| crystal | symmetry | system | method | remark | result | measured |
|---|---|---|---|---|---|---|
| triclinic Cu3AgIn2 | P1, no. 1 | - | PBEsol | doubtful: the cell and its end members may not have kept one structure | formation energy referenced to the C2/c phases of Ag2In and Cu2In 4.095 meV per atom | - |
| monoclinic Zn2Sn2As3Sb | C2, no. 5 | -2.4% equibiaxial strain in (001) | HISS | - | computed lowest direct bandgap 0.936 eV; energy relative to the unstrained structure 11.49 meV per atom; average in-plane stress (tensile positive) -2.955 GPa | - |
| monoclinic MgCd2Zn4O7 | Cm, no. 8 | -0.5% equibiaxial strain in (001) | HSE06 | - | lattice parameter a 10.28 angstrom; lattice constant b 3.072 angstrom; unit-cell edge length c 9.480 angstrom; volumetric mass density 6.948 g/cc; mean nearest-neighbour distance 2.118 angstrom; minimum distance from O to its nearest neighbors 2.059 angstrom | - |
| M'-type YTaO4 | - | +2% equibiaxial strain in (100) | HSE06 | - | computed lowest direct bandgap 6.043 eV | unstrained YTaO4 (C2/c): band gap 5.0 eV (transmittance) |